PET-OMat-S (machine-learned potential) run on Nb3TaC4 (space group Cmmm, #65) finished: bulk modulus B = 293 GPa
PET-OMat-S (machine-learned potential) run on Co3Ti3GeSi2 (space group P-6, #174), uniaxial strain ∥ [1-100]: -1.2% finished: strain energy = 1.272 meV/atom, uniaxial stress (tension positive) = -2.552 GPa
PBEsol run on AlGaP2 (space group R3m, #160) finished: cell length a = 3.838 Å, cell parameter along the c axis = 19.32 Å, density ρ = 3.206 g/cc, mean NN distance = 2.295 Å, shortest Al–neighbor distance in the first coordination shell = 2.377 Å, distance from aluminum to the furthest atom in its first coordination sphere = 2.507 Å
PET-MAD-S 1.6 (machine-learned potential) run on GaInO3 (space group R-3, #148) finished: atomic volume = 11.1 Å^3/atom; vs measured: GaInO3 (P63/mmc): volume = 11.42 Å³/atom (diffraction)